According to SCAN+rVV10, Mg$_{3}$ZnO$_{4}$ (Pm$\bar{3}$m, cubic) (pressurized to 15 GPa) has an atomic volume of 8.7 Å^3/atom.

At the B3LYP level, NaAgZnSnS4 (I-4) shows a bulk modulus B$_{0}$ of 43 GPa.

According to HLE17, F (R-3m) (at 1 GPa) (remark: doubtful: the result may owe much to the strain of another method's geometry) has a calculated lowest direct band-gap energy E$_{dir}$ of 3.717 eV.

According to HSE06+D3(BJ), VNIF3 (P-1) (remark: doubtful) has a direction-averaged hole mass m$_{h}$ (harmonic mean) of 2.858 m_e.

According to HSE, LiAlSe2 (lithium aluminum selenide) (P-3m1) (remark: doubtful: it includes the strain energy of another functional's geometry) has an enthalpy of formation of -1.16 eV atom⁻¹.

According to LDA, YScF$_{6}$ (Fm$\bar{3}$m, cubic) has an atomic volume of 17.4 Å^3/atom.

At the PBE0 level, Cd$_{2}$Zn$_{2}$Se$_{3}$Te (C2, monoclinic) shows an atomic volume of 27.3 Å^3/atom.

According to DD-r2SCANH, SrO (Pm$\bar{3}$m, cubic) has a calculated VBM–CBM gap of 5.32 eV. Experiment gives SrO (phase not stated) a band gap of 5.7 eV (indirect, approximate).

At the r2SCAN+rVV10 level, Hf$_{3}$MnP$_{4}$ (P3m1, trigonal) shows a density of electronic states g(E) within roughly 0.2 eV on either side of the Fermi level of 0.348 states/eV per atom.

At the MACE-MPA-0 (machine-learned potential) level, CaLa$_{2}$TiO$_{6}$ (C2/m, monoclinic) shows an enthalpy of formation of -3.43 eV atom⁻¹.

At the HSE level, β-cristobalite-type GeO$_{2}$ (I$\bar{4}$2d, tetragonal) (+2.4% [001] uniaxial strain) shows an atomic volume of 16.6 Å^3/atom. In experiments on unstrained GeO2 (P42/mnm), the volume is 9.21 Å³/atom (diffraction).

At the RPA@r2SCAN level, TaMo$_{2}$N$_{3}$ (R32, rhombohedral) shows an enthalpy of formation of -0.62 eV atom⁻¹.

At the r²SCAN level, AgTlGeF$_{6}$ (P312, trigonal) ((0001) biaxial strain, ε = -3%) (remark: doubtful: two programs disagree under PBEsol) shows a cell length c of 5.645 Å.

At the r²SCAN level, Nb$_{3}$CoMo$_{4}$ (P4/mmm, tetragonal) shows a net magnetic moment μ of 0.25 μB/atom.

At the EAM (force field) level, Zr2CoNi (P21/m) (at 8 GPa) (remark: doubtful: it relaxed to a cell whose proportions differ from the given one's by over 8%) shows an atomic volume of 15.1 Å^3/atom.

At the optB86b-vdW level, MnP-type NiSi (ε$_{biax}$ = +4.5% in the (001) plane, all other strains zero) shows a density of electronic states g(E) within roughly 0.2 eV on either side of the Fermi level of 0.278 states/eV per atom, a strain energy of 54.33 meV per atom and a mean in-plane stress (negative in compression) of 14.44 GPa.

According to r²SCAN, Mg$_{4}$Hg$_{2}$Se$_{2}$TeS$_{3}$ (C2, monoclinic) (remark: without LO-TO splitting) has a top zone-centre optical mode of 332 cm^-1.

According to PET-MAD-S 1.6 (machine-learned potential), VNbCSn (P$\bar{6}$m2, hexagonal) (remark: without LO-TO splitting) has a top zone-centre optical mode of 604 cm^-1.

According to GGA-PBEsol, Ti3Nb3C4Si2 (P3m1) has an enthalpy of formation of -0.80 eV atom⁻¹.

According to MS-PBEl, TeSe2 (R-3m) has a calculated VBM–CBM gap of 0.20 eV.

According to rVV10, AgAuCl$_{4}$ (C2/c, monoclinic) has a lowest zone-center optical phonon frequency (negative if imaginary) of 28.31 cm^-1.

At the PET-OMat-S (machine-learned potential) level, CaPtBr$_{6}$ (R$\bar{3}$, rhombohedral) shows a bulk modulus B$_{0}$ of 19 GPa.

At the MACE-MPA-0 (machine-learned potential) level, LaNiRuSi$_{2}$ (I$\bar{4}$m2, tetragonal) shows a bulk modulus B$_{0}$ of 116 GPa.

At the HSE level, HfTi$_{2}$C (Cmmm, orthorhombic) shows a density of electronic states g(E) within roughly 0.2 eV on either side of the Fermi level of 0.517 states/eV per atom and an average Fermi velocity of 3.977 10⁵ m/s.